DFT results

We ran HSE06 on spinel CdAl2Se4 and found that its calculated smallest direct band-gap energy E_g,dir is 2.46 eV and its calculated E_g^SOC is 2.32 eV. Measurements on CdAl2Se4 (I-4) find a band gap of 3.07 eV (single crystal, 85 K, transmittance and reflectance) and a band gap of 3.08 eV (13 K, optical energy gap).

When CaBe2Te3 [Cc, monoclinic] is calculated with HSE06, the calculated smallest direct band-gap energy E_g,dir is 2.96 eV, the calculated E_g^SOC is 2.36 eV, the ρ_calc is 4.60 g/cm³ and the decomposition energy ΔE_d (compound minus competing phases) is 171 meV atom⁻¹.

When BaCaSn [Pnma] is calculated with HSE06, the calculated smallest direct band-gap energy E_g,dir is 0.67 eV.

When Ge(SeO3)2 [P21/c] is calculated with HSE06+D3, the calculated smallest direct band-gap energy E_g,dir is 6.03 eV, the ρ_calc is 4.42 g/cm³ and the decomposition energy ΔE_d (compound minus competing phases) is -40 meV atom⁻¹. Experiment gives it a band gap of 5.27 eV (powder, optical diffuse reflectance) and a density of 4.336 g/cm³ (α, monoclinic, single crystal, X-ray density from lattice parameters).

When AgPtPS2 [Cmc21, orthorhombic] is calculated with HSE06+D3, the calculated smallest direct band-gap energy E_g,dir is 1.44 eV, the ρ_calc is 7.53 g/cm³ and the decomposition energy ΔE_d (compound minus competing phases) is 18 meV atom⁻¹.

We ran HSE06 on Ba(N3)Cl [P21/m] and found that its calculated smallest direct band-gap energy E_g,dir is 5.54 eV.

When xenotime-type LuAsO4 is calculated with HSE06, the calculated smallest direct band-gap energy E_g,dir is 5.95 eV.

We ran HSE06 on InSe2 [C2/m, monoclinic] and found that its calculated smallest direct band-gap energy E_g,dir is 1.19 eV.

When Al2Si2O7 [C2/c, monoclinic] is calculated with r2SCAN+U, the calculated smallest direct band-gap energy E_g,dir is 6.07 eV.

When MgBe2Se3 [Cc, monoclinic] is calculated with HSE06, the calculated smallest direct band-gap energy E_g,dir is 3.83 eV.

When Ba2TeCl2 [P-3m1, trigonal] is calculated with HSE06, the calculated smallest direct band-gap energy E_g,dir is 4.02 eV.

We ran r²SCAN on cadmium ferrite (CdFe2O4) and found that its calculated smallest direct band-gap energy E_g,dir is 1.53 eV. Measurements on CdFe2O4 (alloy, Fd-3m) find a smallest direct gap of 2.1 eV (film, 130 nm, optical absorption).

When CdAlSbTe [Pmm2, orthorhombic] is calculated with HSE06, the calculated smallest direct band-gap energy E_g,dir is 1.00 eV and the calculated E_g^SOC is 0.84 eV.

We ran r2SCAN+U on LiNiSnO4 [Imma, orthorhombic] and found that its calculated smallest direct band-gap energy E_g,dir is 0.85 eV.

When HgGa4As4S [Cm, monoclinic] is calculated with r²SCAN, the calculated smallest direct band-gap energy E_g,dir is 0.71 eV.

We ran HSE06 on Ga2GeO5 [P21/c, monoclinic] and found that its calculated smallest direct band-gap energy E_g,dir is 4.52 eV and its calculated E_g^SOC is 4.52 eV.

When ordered Mg0.2Cd0.8Te [I-4, tetragonal] is calculated with HSE06, the calculated smallest direct band-gap energy E_g,dir is 1.92 eV.

We ran HSE06 on FeZrSbO6 [P312, trigonal] and found that its calculated smallest direct band-gap energy E_g,dir is 3.57 eV.

We ran HSE06 on BaLaAlO4 [P212121] and found that its calculated smallest direct band-gap energy E_g,dir is 6.09 eV, its calculated E_g^SOC is 6.07 eV, its ρ_calc is 5.86 g/cm³ and its decomposition energy ΔE_d (compound minus competing phases) is -2 meV atom⁻¹.

We ran HSE06 on stannite-type Cu2CdSiTe4 and found that its calculated smallest direct band-gap energy E_g,dir is 1.32 eV, its calculated E_g^SOC is 1.10 eV, its ρ_calc is 5.72 g/cm³ and its decomposition energy ΔE_d (compound minus competing phases) is -12 meV atom⁻¹. In the lab, it shows a density of 5.86 g/cm³ (stannite, 300 K, X-ray).

When BaSi2B2O8 [Pnma] is calculated with HSE06, the calculated smallest direct band-gap energy E_g,dir is 7.55 eV and the calculated E_g^SOC is 7.53 eV.

We ran HSE06 on AgMg2InS4 [I-42m] and found that its calculated smallest direct band-gap energy E_g,dir is 2.84 eV, its ρ_calc is 3.50 g/cm³ and its decomposition energy ΔE_d (compound minus competing phases) is 9 meV atom⁻¹.

When Ba2BiInSe5 [Cmc21, orthorhombic] is calculated with HSE06, the calculated smallest direct band-gap energy E_g,dir is 2.14 eV, the ρ_calc is 5.92 g/cm³ and the decomposition energy ΔE_d (compound minus competing phases) is -14 meV atom⁻¹. In the lab, it shows a density of 6.049 g/cm³ (single crystal, 293 K, X-ray density, single-crystal X-ray diffraction).

We ran r2SCAN+rVV10 on Mg4Te3Se [P-4m2] and found that its calculated smallest direct band-gap energy E_g,dir is 2.74 eV.

We ran HSE06 on Y3AlO6 [Cmc21, orthorhombic] and found that its calculated smallest direct band-gap energy E_g,dir is 6.24 eV, its calculated E_g^SOC is 6.10 eV, its ρ_calc is 4.98 g/cm³ and its decomposition energy ΔE_d (compound minus competing phases) is 18 meV atom⁻¹.

We ran HSE06 on pabstite (BaSnSi3O9) and found that its calculated smallest direct band-gap energy E_g,dir is 6.02 eV.

We ran HSE06 on YScO2(O2) [Cm, monoclinic] and found that its calculated smallest direct band-gap energy E_g,dir is 5.58 eV, its calculated E_g^SOC is 5.37 eV, its ρ_calc is 4.70 g/cm³ and its decomposition energy ΔE_d (compound minus competing phases) is 102 meV atom⁻¹.

We ran HSE06+D3 on Ag2PbSeS2 [Cmc21, orthorhombic] and found that its calculated smallest direct band-gap energy E_g,dir is 0.24 eV, its calculated E_g^SOC is 0.25 eV, its ρ_calc is 6.16 g/cm³ and its decomposition energy ΔE_d (compound minus competing phases) is 183 meV atom⁻¹.

When delta-NH4Br is calculated with HSE06, the calculated smallest direct band-gap energy E_g,dir is 5.51 eV and the calculated E_g^SOC is 5.34 eV.

We ran HSE06 on Li6Y(BO3)3 [P21/c, monoclinic] and found that its calculated smallest direct band-gap energy E_g,dir is 6.59 eV and its calculated E_g^SOC is 6.59 eV.

When Sc3Al5O12 [Ia-3d] is calculated with r2SCAN0, the calculated smallest direct band-gap energy E_g,dir is 7.05 eV, the ρ_calc is 3.92 g/cm³ and the decomposition energy ΔE_d (compound minus competing phases) is 28 meV atom⁻¹.

When alpha-Ga4GeO8 is calculated with HSE06, the calculated smallest direct band-gap energy E_g,dir is 4.21 eV and the calculated E_g^SOC is 4.19 eV.